hexagonal TaSi2: calculated and measured properties

Lattice thermal conductivity at 300 K. Calculations give 19 W/(m K) with r2SCAN meta-GGA. Experiment gives 21.8 W/(m K) (thermal conductivity, 298 K).

Resistivity at 300 K. Calculations give 29 μΩ cm with r2SCAN meta-GGA and 33 μΩ cm with PBEsol with spin–orbit coupling. Experiment gives 46 μΩ cm (silicide on bulk Si).

C33. Calculations give 391.1 GPa with PET-OMAD-S (machine-learned potential), 488.3 GPa with DFT (PBEsol) and 493 GPa with r2SCAN meta-GGA. Measurements give 476.7 GPa (resonant ultrasound spectroscopy) and 467.7 GPa (resonant ultrasound spectroscopy).

C11. Calculations give 338.8 GPa with PET-OMAD-S (machine-learned potential), 383 GPa with r2SCAN meta-GGA and 383.7 GPa with DFT (PBEsol). Measurements give 375.3 GPa (resonant ultrasound spectroscopy).

Plasma energy. Calculations give 3.65 eV with r²SCAN, from the Fermi surface, 3.5 eV with PBEsol with spin–orbit coupling, 3.66 eV with r²SCAN+rVV10, from the optical spectrum and 3.65 eV with r2SCAN meta-GGA. In the lab it is 2.6 eV (Drude fit to optical constants) and 3.45 eV (optical).

Formation energy. Calculations give -0.541 eV/atom with WC, -0.486 eV/atom with r²SCAN+rVV10, -0.468 eV/atom with PET-OMat-S (machine-learned potential), -0.58 eV/atom with DFT (PBEsol), -0.562 eV/atom with DFT-LDA, -0.46 eV/atom with r2SCAN meta-GGA, -0.483 eV/atom with SevenNet-0 (machine-learned potential), -0.582 eV/atom with PET-OMAD-S (machine-learned potential), -0.475 eV/atom with DFT (PBE), -0.486 eV/atom with MACE-MPA-0 (machine-learned potential), -0.479 eV/atom with SevenNet-l3i5 (machine-learned potential) and -0.46 eV/atom with PET-MAD-S 1.6 (machine-learned potential). Experiment gives -28.5 kcal/mol, or -0.412 eV/atom (formation enthalpy, hexagonal, 298 K), -28 kcal/mol, or -0.405 eV/atom (formation enthalpy, 298 K), -119.3 kJ/mol, or -0.4122 eV/atom (formation enthalpy, hexagonal) and -27.9 kcal/mol, or -0.403 eV/atom (formation enthalpy, 298 K).